Simulation summary

Formula, Symmetry, System, Method, Remark, Result, lab value
hexagonal Be₅Hf, P6/mmm, +3% shear strain between [1-100] and [0001], DFT-LDA, -, density of states within about 0.2 eV of the Fermi level 0.227 states/eV per atom; energy relative to the unstrained cell 4.765 meV/atom; shear stress 5.245 GPa, -
rhombohedral Li₄CaCdSi₂, R-3m, -, SevenNet-0 (machine-learned potential), without LO-TO splitting, top optical phonon 379 cm⁻¹, -
orthorhombic Ag₂CuAl₂, Immm, -0.5% biaxial strain in the (001) plane, r²SCAN, -, density of states within about 0.2 eV of the Fermi level 0.284 states/eV per atom, -
rhombohedral MoSeTe, R3m, -2.4% biaxial strain in the (0001) plane, PBE+D3(BJ), -, strain normal to the (0001) plane 1.568 %, -
orthorhombic SnGe₂N₄, Imma, +2% biaxial strain in the (001) plane, GGA-PBE, -, hole mass (harmonic mean over directions) 0.717 m_e, -
rhombohedral bismuth trisulfide (Bi₂S₃), R-3m, -, PET-MAD-S 1.6+D3(BJ) (machine-learned potential), -, volume 26.0 Å³ per atom, Bi2S3 (Pnma): volume 24.91 Å³/atom (diffraction)
tetragonal Pb₂TiSnO₆, I4/m, +1% biaxial strain in the (110) plane, GGA-PBEsol, -, computed band gap 2.18 eV, -
cubic NiPd, Pm-3m, -, GGA-PBE, without LO-TO splitting, top optical phonon 210 cm⁻¹, -
monoclinic AgHg₂InSe₄, Cm, -, GGA-PBE, -, mean distance from the Hg site to its 4 nearest neighbours 2.710 Å, -
tetragonal ordered Ca₀.₅Sr₀.₅GeO₃, P4/mmm, -, GGA-PBE, -, elastic constant C33 286.3 GPa; elastic constant C44 131.6 GPa, -
tetragonal ordered Cd₀.₅Hg₀.₅I₂, P-4m2, -, DFT-LDA, -, lowest optical phonon at the zone centre (negative if imaginary) 20.71 cm⁻¹, -
hexagonal Sn₂InN, P6₃/mmc, on the lattice of Ti2InN, DFT-LDA, -, density of states within about 0.2 eV of the Fermi level 0.265 states/eV per atom, -